Computed values

When cadmium on the indium site (site 1 of 3) in In3GaAl3P7 (Imm2, orthorhombic) (substituted fraction x = 1/6) is calculated with HSE06, the theoretical largest gap near EF is 1.769 eV and the theoretical energy separation between the highest filled and lowest empty states is 0.000 eV.
We ran HISS on Eu substituting for Sr in Sr2CaAg2 (P4/mbm) (1 in 12) and found that its N(E) within ~0.4 eV of EF is 0.569 states/eV per atom, its spin polarisation near the Fermi level is 2.16 %, its total magnetization of the cell is 7.851 μ_B and its maximum local spin moment is 7.070 μ_B.
When Sn5Ge7 (Cm, monoclinic) is calculated with PET-OMat-S (machine-learned potential), the Hill-averaged shear modulus GH is 30.21 GPa, the Hill-averaged Young's modulus is 74.74 GPa, the Poisson's ratio from the Hill-averaged bulk and shear moduli is 0.237 and the theoretical Vickers hardness (Hv, empirical model) is 4.562 GPa.
We ran r²SCAN on Sc substituting for Ti in Ta5Ti2C7 (R-3m) (25% Sc) and found that its unit-cell parameter a is 3.146 angstrom, its lattice parameter c is 53.94 angstrom, its avg. dopant–NN distance (6 neighbors) is 2.308 angstrom and its relative change in volume per atom is 1.387 %.
When the neutral copper interstitial in cubic K3Bi (K-rich limit, 32-atom supercell) is calculated with r²SCAN (remark: doubtful), the formation energy is 2.0 eV.
When the neutral niobium vacancy (site 3 of 3) in Nb2TiC3 (C2/m, monoclinic) (cell size N_atoms = 36) is calculated with TM, the N(E) within ~0.4 eV of EF is 0.287 states/eV per atom.
When Ca2PdAl3 (P6_3/mmc, hexagonal) is calculated with r²SCAN, the N(E) within ~0.4 eV of EF is 0.398 states/eV per atom.
We ran rVV10 on the neutral selenium vacancy (site 3 of 5) in Hf4SnSe10 (C2/m, monoclinic) (cell size N_atoms = 30) and found that its N(E) within ~0.4 eV of EF is 0.154 states/eV per atom.
When the neutral silver vacancy in Ag4BiSb (F-43m, cubic) (supercell size: 24 atoms, reference: pure elements) is calculated with PBEsol (remark: doubtful), the formation energy is 0.6 eV.
When the (1 1 0) face of HfTiNbPd (P4mm, tetragonal) (t_film = 6.9 Å) is calculated with r²SCAN+D3(BJ)-ATM, the surface formation energy is 2.3 J/m2.
When the (0 0 1) face of Mn2Fe5 (P-1, triclinic) (t_film = 12.3 Å) is calculated with r²SCAN (remark: doubtful), the spin polarisation near the Fermi level is -52.77 %.
We ran PBEsol on Mg4NiAu2 (R-3m) and found that its cell volume per atom is 18 Å³/atom.
When sodium on the germanium site (6-fold site) in γ-Ge3N4 (substituted fraction x = 1/12) is calculated with HSE06 (remark: doubtful: it includes the strain energy of another functional's geometry), the substitution energy is 6.3 eV.
When ordered K0.5Na0.5Ta0.5Nb0.5O3 (Pmmm, orthorhombic) is calculated with HSE06, the mass density is 5.776 g/cm³, the average nearest-neighbour interatomic distance is 2.141 angstrom, the unit-cell parameter a is 3.959 angstrom, the cell parameter along the b axis is 5.600 angstrom, the lattice parameter c is 5.602 angstrom and the average distance d_avg from Nb to the 6 nearest atoms is 1.978 angstrom.
When the (1 0 0) face of SrMgZnGa2 (I-4m2, tetragonal) (t_film = 4.4 Å) is calculated with vdW-DF3-opt1 (remark: doubtful), the N(E) within ~0.2 eV of EF is 0.504 states/eV per atom.
When In4GaAs4N (I4/m, tetragonal) is calculated with PET-MAD-S 1.6 (machine-learned potential), the K0 is 71 GPa.
When the (1 1 0) face of Ta2VFe (Fm-3m, cubic) (t_film = 8.7 Å) is calculated with HISS (remark: doubtful: it includes the strain energy of another functional's geometry), the surface formation energy is 2.9 J/m2.
When the (1 1 0) face of rock-salt PbPo (t_film = 9.3 Å) is calculated with HSE06, the EA is 3.9 eV.
When Ni3GeSe4 (I-42m) is calculated with r²SCAN, the unit-cell parameter a is 5.400 angstrom and the lattice parameter c is 10.81 angstrom.
When the (1 0 0) face of SrCo2Ga2 (I4/mmm, tetragonal) (t_film = 8.3 Å) is calculated with HSE06, the electron work function is 3.6 eV.
We ran r²SCAN on a neutral phosphorus self-interstitial in ordered In0.75Al0.25P0.25Sb0.75 (Pmm2, orthorhombic) (cell size N_atoms = 32) and found that its greatest distance moved by any host atom is 1.254 angstrom.
When ZnIn2Se4 (I-4) is measured, the volume is 26.60 Å³/atom (diffraction). We ran r²SCAN+rVV10 on ZnIn2Se4 (P3m1) and found that its cell volume per atom is 26 Å³/atom.
When tin on the selenium site in Ag3NO3Se (R3c, rhombohedral) (substituted fraction x = 1/4) is calculated with SCAN+rVV10, the total magnetization of the cell is 2 μ_B and the maximum local spin moment is 0.211 μ_B.
When platinum on the gold site in MnPd9Au2 (P4/mmm, tetragonal) (substituted fraction x = 1/8) is calculated with r²SCAN, the N(E) within ~0.4 eV of EF is 0.984 states/eV per atom, the spin polarisation near the Fermi level is -15.47 %, the total magnetization of the cell is 26.48 μ_B and the maximum local spin moment is 4.267 μ_B.
We ran r²SCAN on Hf4Zr2AlAs2 (Amm2) and found that its K0 is 131 GPa.
When MnAu2Sn6 (Immm, orthorhombic) is calculated with r²SCAN, the ΔEf is 0.0 eV atom⁻¹.
When ScTaNi4Ga2 (Amm2, orthorhombic) is calculated with r²SCAN, the N(E) within ~0.4 eV of EF is 0.544 states/eV per atom.
When As substituting for Ge (4-fold site) in Ca2Pd4SnGe3 (P-4m2) (1 in 12) is calculated with r²SCAN+SOC, the N(E) within ~0.4 eV of EF is 0.460 states/eV per atom.
We ran EV93 on a neutral aluminum-on-indium antisite (site 1 of 2) in ordered In0.25Ga0.5Al0.25P (Amm2, orthorhombic) (cell size N_atoms = 32) and found that its theoretical largest gap near EF is 1.819 eV and its theoretical energy separation between the highest filled and lowest empty states is 1.819 eV.
When the (1 1 0) face of MgScZrIr (F-43m, cubic) (t_film = 9.4 Å) is calculated with HSE06, the theoretical E_gap is 0.0 eV.
We ran PBEsol+D3(BJ) on the neutral indium vacancy in In2Se5 (I4/m, tetragonal) (cell size N_atoms = 28) (remark: doubtful: the moment doesn't fit the electron count, so bands are partly filled on this k-mesh) and found that its total magnetization of the cell is 2.63 μ_B and its maximum local spin moment is 0.270 μ_B.
When a neutral scandium self-interstitial in Ca4Y3ScTe8 (R-3m, rhombohedral) (cell size N_atoms = 32) is calculated with HISS, the N(E) within ~0.4 eV of EF is 0.372 states/eV per atom.